Computed values

According to N12, MnSn₂ (I4/mcm) has a V/N of 18.5 Å³ per atom. As measured, it has a volume of 19.94 Å³/atom (157 K, diffraction).

According to r2SCAN, MgCdSeS (Pc) has a direction-averaged optical dielectric constant of 5.115 and a zero-frequency electronic refractive index (directional average) of 2.262.

According to PBEsol+D3, CdMgSe₂ (I-42d) has a calculated lowest direct band-gap energy E_dir of 1.692 eV.

At the PBEsol+U level, AsLa₂O₈V (I-4m2) shows an electron effective mass m* of 2.20 m₀.

According to PET-MAD-S 1.6 (machine-learned potential), HfN₂Zn (R-3m) has a single-crystal elastic constant C44 of 49.96 GPa and a polycrystalline Poisson's ratio ν (Hill average) of 0.311.

According to SCAN, O₄TaY (I-4m2) has a formation energy from the elements of -3.50 eV atom⁻¹. Experimentally, O4TaY (M' monoclinic, P2/c) has a formation enthalpy of -2067 kJ/mol (powder, 298 K, oxide melt solution calorimetry with literature oxide enthalpies).

At the PBEsol level, Zr2TiRh9 (P-3m1) shows a near-Fermi-level density of states (DOS, window half-width ≈ 0.4 eV) of 0.893 states/eV per atom, a G_VRH of 129.6 GPa, a polycrystalline Young's modulus (Hill) of 330.4 GPa, a single-crystal elastic constant C11 of 442.4 GPa, a single-crystal elastic constant C12 of 158.6 GPa and a single-crystal elastic constant C13 of 132.3 GPa.

According to r²SCAN+D3(BJ)-ATM, cassiterite (O₂Sn) has a relative total energy (Pnma phase taken as zero) of -167.2 meV atom⁻¹.

At the PBEsol level, YO2 (P-1) (remark: without LO-TO splitting) shows a maximum zone-center phonon frequency (no LO-TO splitting) of 1015 cm⁻¹.

At the PBEsol+DMFT level, AgTi₂ (I4/mmm) (uniaxial strain ∥ [100]: -1%) shows a largest paramagnetic-state d-shell local moment at long times of 0.101 μB, a largest instantaneous d-shell magnetic moment of 1.680 μB and a quasiparticle mass enhancement of 1.180.

At the HISS+SOC level, PtSSe₃Zr (P3m1) (under biaxial strain of +0.75% in the (0001) plane) shows a calculated band gap of 0.75 eV.

According to PET-MAD-S 1.6 (machine-learned potential), AlAsBiIn (Pmm2) (in the unit cell of AlInSbBi) has a lowest Γ-point phonon frequency excluding acoustic modes (imaginary reported as negative) of 56.89 cm⁻¹.

At the HSE12s level, AgV₃ (Cmmm) (remark: doubtful: it relaxed to a cell whose proportions differ from the given one's by over 8%) shows a lowest Γ-point phonon frequency excluding acoustic modes (imaginary reported as negative) of 47.59 cm⁻¹.

According to PET-MAD-S 1.6 (machine-learned potential), Ca2SnO4 (Pbam) (+3% biaxial strain in the (001) plane) has a strain energy of 17.96 meV atom⁻¹ and a ⟨σ_∥⟩ (tension positive) of 7.095 GPa.

According to PET-MAD-S 1.6 (machine-learned potential), AlCsSi (P-6m2) has a bulk modulus K of 34 GPa.

According to SevenNet-l3i5 (machine-learned potential), HfLu₂O₅ (C2/c) has a G_VRH of 65.37 GPa, a polycrystalline Young's modulus (Hill) of 172.4 GPa, a polycrystalline Poisson's ratio ν (Hill average) of 0.319, a longitudinal sound speed in the polycrystalline material of 5.160 km/s, a polycrystalline transverse sound velocity of 2.662 km/s and a θ_D^el of 370.9 K.

At the PET-OMat-S (machine-learned potential) level, In8P7As (P3m1) shows a bulk modulus K of 56 GPa.

At the LDA (VWN) level, Fe₂MnNi₃ (P4/mmm) shows a near-Fermi-level density of states (DOS, window half-width ≈ 0.2 eV) of 1.054 states/eV per atom, a spin polarisation near the Fermi level of -57.78 % and a maximum local spin moment of 3.185 μB.

According to r2SCAN, AgCd₂InS₄ (I-42m) (at p = 6 GPa) has a lowest Γ-point phonon frequency excluding acoustic modes (imaginary reported as negative) of 18.81 cm⁻¹.

According to MACE-MPA-0 (machine-learned potential), Hg3Mn3Se4Te2 (P3m1) (remark: not the ground state) has a single-crystal elastic constant C44 of 11.35 GPa, a polycrystalline Poisson's ratio ν (Hill average) of 0.353, a longitudinal sound speed in the polycrystalline material of 3.066 km/s, a polycrystalline transverse sound velocity of 1.462 km/s and a θ_D^el of 156.0 K.

According to r2SCAN, Hf3Sn (Pm-3n) has a unit-cell parameter a of 5.569 angstrom, a volumetric mass density of 12.58 g/cm^3, an average distance from each atom to its closest neighbor of 2.867 angstrom and a mean Hf–neighbor distance (14 nearest neighbors) of 3.236 angstrom.

According to r2SCAN, A15 W (uniaxially strained by +1% along [110], zero transverse strain) has an average distance from each atom to its closest neighbor of 2.608 angstrom, a shortest W–neighbor distance in the first coordination shell of 2.527 angstrom and a longest W–X distance (X = first-shell neighbor) of 3.117 angstrom.

According to PBEsol, C₂IKN₂ (C2/m) has a unit-cell parameter a of 7.333 angstrom, a cell parameter along the b axis of 4.489 angstrom, a unit cell dimension c of 9.130 angstrom, a volumetric mass density of 2.410 g/cm^3, an average distance from each atom to its closest neighbor of 1.629 angstrom and a mean I–neighbor distance (2 nearest neighbors) of 2.262 angstrom.

According to HSE06, In₂LaNi₄Sc (P-6m2) has a formation energy from the elements of -0.41 eV atom⁻¹.

According to r2SCAN, C₃Lu₂N₆ (C2/m) (remark: doubtful) has a hole eff. mass (directional harmonic avg.) of 1.415 m₀.

According to r2SCAN, ZrN (P-62m) has a calculated band gap of 0.00 eV. When ZrN (Fm-3m) is measured, the band gap is 0 eV (a metal, no gap).

At the r2SCAN level, Li3Te (Pm-3m) shows a λ_e-ph of 0.185 and an electron MFP at room temperature of 17.29 nm.

According to HSE12s, CuMoPt₂ (P4/mmm) has a near-Fermi-level density of states (DOS, window half-width ≈ 0.2 eV) of 0.418 states/eV per atom, an average electron speed at the Fermi level of 6.591 10⁵ m/s, a G_VRH of 115.6 GPa, a polycrystalline Young's modulus (Hill) of 297.4 GPa, a single-crystal elastic constant C11 of 452.0 GPa and a single-crystal elastic constant C12 of 93.40 GPa.

At the PBEsol+DMFT level, Ni2GeSb (P-6m2) shows a largest paramagnetic-state d-shell local moment at long times of 0.056 μB, a largest instantaneous d-shell magnetic moment of 0.975 μB and a quasiparticle mass enhancement of 1.218.

According to HSE06, Cd₂HgMgTe₄ (Pm) has a V/N of 34.9 Å³ per atom.

According to PBEsol, HfInIr₂ (I4/mmm) has a V/N of 16.6 Å³ per atom.

At the PET-OMAD-S+D3(BJ) (machine-learned potential) level, MoS₅SeW₂ (Cm) shows a formation energy from the elements of -0.98 eV atom⁻¹.